Computed values

CdSbS2Cl (#62) / GGA-PBE / cell volume per atom 24.4 Å³ per atom; vs experiment: volume 23.80 Å³/atom (293 K, diffraction)
(010) RbK5Cl6 surface (#12), 6.7 Å slab / HSE06@PBE / computed Eg^dir 5.359 eV